Simulation summary

Formula, Symmetry, System, Functional, Result, measured
TlSr2SbO6, R-3, -, DD-r2SCANH with spin-orbit coupling, lowest direct band-to-band transition energy minus band gap in DD-r2SCANH 0.00 eV, -
Ag₂Pd, "I4/mmm, tetragonal", -, DFT (PBEsol), E_f -0.05 eV per atom, -
KSCN, Pbcm, -, DFT (r2SCAN), mean atomic volume 21.0 A^3/atom, volume 20.93 Å³/atom (diffraction)
BaNb₂O₆Ti₂, "P4/mmm, tetragonal", -, r2SCAN+rVV10, spectral width of the transparent region above the lowest plasmon frequency 0.00 eV; bandwidth of hyperbolic dispersion 0.17 eV; CIELAB chroma 4; CIE 1976 lightness (L*) 69; red–green coordinate a* -2; CIELAB b* 4, -
tetragonal perovskite lead titanate, -, -, DFT (r2SCAN), E_f -2.54 eV per atom, "formation enthalpy -2.4847 eV/atom (macedonite, 298.15 K)"
RhSbZn, "F4̄3m, cubic", -, DFT (PBEsol), ω_log 7.9 meV; clean-limit London penetration depth 39 nm; intrinsic coherence length ξ_0 124 nm; Fermi-surface variation of the superconducting energy gap Δ 32 %; electron–phonon coupling constant times mean square phonon energy 117 meV², -
CsGeI3, R3m, -, r2SCAN+rVV10, crystallographic density D_x 4.63 g/cm3; energy relative to competing phases -14 meV/atom; E_coh 2.77 eV per atom, -
CsInCl3, Fm-3m, -, rev-vdW-DF2, crystallographic density D_x 3.57 g/cm3; energy relative to competing phases 5 meV/atom, -
zinc tetracyanoplatinate, "P4₂/mcm, tetragonal", -, DFT (r2SCAN), mean atomic volume 19.3 A^3/atom, -
Au₃Cs₂Sb₂Tl, "P3̄m1, trigonal", -, DFT (PBEsol), crystallographic density D_x 6.87 g/cm3, -
BeCdGeSe₄, "I4̄, tetragonal", "temperature: 300, carriers: holes, doping: 19", DFT (r2SCAN), polar optical phonon (POP) fraction of intrinsic hole scattering at 300 K 89 %; hole deformation potential 0.9 eV; optical dielectric constant (AMSET input) 6.6, -
AgCaI, "P3̄m1, trigonal", -, "r2SCAN+rVV10, for the best-conducting or the mean polarisation", photon energy at which the interband ε_2 reaches 1 for the best-conducting or the mean polarization 0.82 eV; energy ħω_pl of the lowest plasma resonance (highest-conductivity or mean polarisation) 0.87 eV, -
Li2RhF, R-3m, -, DFT (PBEsol), computed energy gap 0.00 eV, -
GaLiS₂Zn, "R3m, rhombohedral", -, DFT (r2SCAN), E_f -0.94 eV per atom, -
CaMg₂Si₂, "P4/mmm, tetragonal", -, DFT (r2SCAN), crystallographic density D_x 2.26 g/cm3; energy relative to competing phases 45 meV/atom; E_coh 3.29 eV per atom; DOS at the Fermi level 0.28 per eV per atom, -
AsCs₂I₆Tl, "R3̄, rhombohedral", -, r2SCAN+rVV10, DOS effective mass of electrons m_de 0.67 mₑ; minimum directional electron effective mass 0.27 mₑ; effective electron mass m_n* in the direction of largest mass 0.32 mₑ; interband spacing to the next-higher band at the electron band edge 0.00 eV; hole density-of-states effective mass 0.10 mₑ; m_h* along the lightest direction 0.11 mₑ, -